First-principles data

Calculations on the monoclinic Sc6CN2(001) surface (space group C2/m) (outermost layer Sc, subsurface N, Sc, Sc and C) with DFT-r2SCAN yield an outer atoms move out from slab middle (Sc) of -0.05 Å.
With DFT-HSE06, we obtain for the hexagonal LaBr3(11-20) surface (outermost layer Br, subsurface Br, from the bulk band edges) an electron affinity of 3.2 eV.
Calculations on tetragonal HfSiO4 (space group I4_1/amd) with DFT-r2SCAN yield an energy above hull of 0.0 meV/atom, a cohesive energy of 7.18 eV/atom, a density of 6.95 g/cm³ and a formation energy with spin-orbit coupling of -3.448 eV/atom. In experiments on HfSiO4 (I41/amd), the density is 6.97 g/cm³ (zircon type (hafnon), synthetic) and the formation enthalpy is -2050 kJ/mol (powder, 298 K, drop solution calorimetry).
Calculations on the monoclinic Ni3Te2Se4(100) surface (space group C2/m) (outermost layer Te, subsurface Ni) with DFT-r2SCAN yield a moment within spheres of topmost atoms (Ni) of 0.05 μB.
With DD-RSH-CAM, we obtain for Co substituting for Zr in tetragonal ZrO2 (space group P4_2/nmc) (remark: further charges may be stable) a transition level above valence band (+3/+2) of 0.62 eV, a transition level below conduction band (+3/+2) of 6.04 eV, a transition level above valence band (+2/-1) of 1.97 eV, a transition level below conduction band (+2/-1) of 4.69 eV, a transition level above valence band (-1/-2) of 2.50 eV and a transition level below conduction band (-1/-2) of 4.15 eV.
With DFT-r2SCAN, we obtain for the monoclinic Cu2ZnSiTe3S(110) surface (space group Cm) (outermost layer a half-occupied layer of Zn, subsurface Te) a mean surface energy of 0.38 J/m² and a mean tensile surface stress averaged over directions of 0.5 N/m.
Calculations on V(Ga)-mediated Al(Ga) diffusion in zinc-blende GaAs (q=-3) with DFT-HSE06 (remark: this method missed its lab check) yield a migration barrier (in all three dimensions) of 2.04 eV.
With DFT-r2SCAN, we obtain for the hexagonal LuAuSi(0001) surface (space group P-6m2) (outermost layer Au, subsurface Si) a work function of 4.4 eV.
Calculations on Ta substituting for Hf in orthorhombic HfO2 (space group Pca2_1) with DFT-HSE06 (remark: some electrons of Ta_Hf(-4) may be the host's own) yield a net spin moment (charge -4) of 1 μB.
Calculations on the tetragonal Cu2FeSnSe4(110) surface (space group I-42m) (outermost layer Se, subsurface 2 Cu, from the bulk band edges) with DFT-HSE06 yield an electron affinity of 4.9 eV.
With DFT-r2SCAN, we obtain for the tetragonal La2MgIn8(001) surface (space group P4/mmm) (outermost layer Mg, subsurface 2 In and, on the other side, outermost layer 2 In, subsurface LaIn) a mean surface energy of 0.82 J/m² and a mean tensile surface stress averaged over directions of 1.7 N/m.
With r2SCAN+rVV10, we obtain for monoclinic NpP2O6F2 (space group C2/m) an exfoliation energy of 18.1 meV/Å², an exfoliation energy of 47 meV/atom and a layer ionisation energy of 6.77 eV.
With DFT-HSE06, we obtain for the monoclinic ZnB2O4(100) surface (space group C2/c) (outermost layer B, subsurface 2 O, from the bulk band edges) an ionization energy of 7.9 eV.
Calculations on the monoclinic PbBiVO5(11-1) surface (space group C2/m) (outermost layer Pb, subsurface O, from the bulk band edges) with DFT-HSE06 yield an electron affinity of 1.9 eV.
Calculations on the (120) surface of Cu2MnSiS4 (space group Pmn21) (ending in CuS over MnS and S, from the bulk band edges) with DFT-r2SCAN yield an ionization energy of 5.2 eV.
Calculations on the monoclinic LiSrBO3(010) surface (space group P2_1/c) (outermost layer O, subsurface Li) with DFT-r2SCAN yield a filled surface states above valence top of 0.61 eV, an empty surface states below conduction bottom of 0.72 eV and a tensile surface stress averaged over directions of 1.5 N/m.
Calculations on the (001) surface of Na2S2O6·2H2O (space group Pnma) (ending in 2 H over O) with DFT-r2SCAN yield an outer atoms move out from slab middle (H) of 0.17 Å.
With DD-RSH-CAM, we obtain for an O-site vacancy in tetragonal ordered Zr0.75Ti0.25O2 (space group I-42m) (8i Wyckoff site with reduced coordinates (0.21, 0.21, 0.16)) (remark: further charges may be stable) a transition level above valence band (+2/0) of 4.66 eV and a transition level below conduction band (+2/0) of 1.47 eV.
Calculations on a Se-on-Cd antisite in trigonal ordered Mg0.5Cd0.5Se (space group P3m1) with r2SCAN+rVV10 with HSE06 band edges (remark: further charges may be stable) yield a transition level above valence band (+2/+1) of 0.29 eV, a transition level below conduction band (+2/+1) of 2.07 eV, a transition level above valence band (+1/0) of 0.71 eV, a transition level below conduction band (+1/0) of 1.65 eV, a transition level above valence band (0/-2) of 1.82 eV and a transition level below conduction band (0/-2) of 0.54 eV.
With DFT-HSE06, we obtain for the triclinic C18H32MnN2O8P2(001) surface (space group P-1) (outermost layer H, subsurface CH4, C3H2 (out of C3H3), 2 H (out of H2N), PO (out of HPO) and O, from the bulk band edges) an ionization energy of 5.9 eV.
Calculations on a N–vacancy defect pair (N(O)–V(Al)) in α-Al2O3 (space group R-3c) with PBE0 (remark: N_O–v_Al(+2) can rearrange into a lower defect; N_O–v_Al(+1) can rearrange into a lower defect; N_O–v_Al can rearrange into a lower defect) yield a transition level above valence band (+2/+1) of 2.39 eV.
With r2SCAN with HSE06 band edges, we obtain for Co vacancy in Sm2CoScO6 (space group P21/c) (remark: further charges may be stable; 4f levels left out) a transition level above valence band (+1/-3) of 0.98 eV and a transition level below conduction band (+1/-3) of 3.33 eV.
With DFT-r2SCAN, we obtain for the monoclinic ZrPN3(110) surface (space group C2/c) (outermost layer N, subsurface Zr) an outer atoms move out from slab middle (N) of -0.02 Å.
Calculations on a Ba-site vacancy in tetragonal Ba2HfSe2S2 (space group I4/mmm) (optimal growth conditions for forming the defect) with r2SCAN+rVV10 with HSE06 band edges (remark: further charges may be stable) yield a formation energy with Fermi level in mid gap of 1.64 eV.